With rev-vdW-DF2, we obtain for BAs (boron arsenide) (space group Fmm2) a volume of 19 Å³/atom. Experiment gives BAs (F-43m) a volume of 13.63 Å³/atom (diffraction).
With LAK, we obtain for Zn3NSb (space group Pm-3m) a volume of 16 Å³/atom.
With PBE, we obtain for hexagonal cadmium telluride a volume of 36 Å³/atom. In experiments on CdTe (F-43m), the volume is 34.01 Å³/atom (diffraction).
Calculations on Ti2VCN2 (space group I4/mmm) with PET-OMat-S (machine-learned potential) yield a volume of 9 Å³/atom.
With PBEsol, we obtain for hafnon (hafnium silicate) a volume of 11 Å³/atom. In the lab, it shows a volume of 10.73 Å³/atom (diffraction).
With PBEsol, we obtain for ScGaN2 (space group R-3m) a volume of 10 Å³/atom.
With PBEsol, we obtain for SiGeO4 (space group I4_1md) a volume of 9 Å³/atom.
With Stillinger-Weber (force field), we obtain for wurtzite cadmium selenide (space group P6_3mc) (external pressure of 1 GPa) a volume of 27 Å³/atom. In the lab, CdSe (P63mc) at ambient pressure shows a volume of 28.05 Å³/atom (diffraction).
Calculations on B2 WMo with PBEsol yield a volume of 16 Å³/atom.
With TPSS, we obtain for Al3PN2 (space group P3m1) a volume of 13 Å³/atom.
With PET-OMat-S (machine-learned potential), we obtain for Mo3Rh (space group P-6m2) a volume of 15 Å³/atom.
Calculations on SnSi3 (space group P3m1) ((0001) in-plane biaxial strain of -1.6%) with r2SCAN yield a volume of 23 Å³/atom.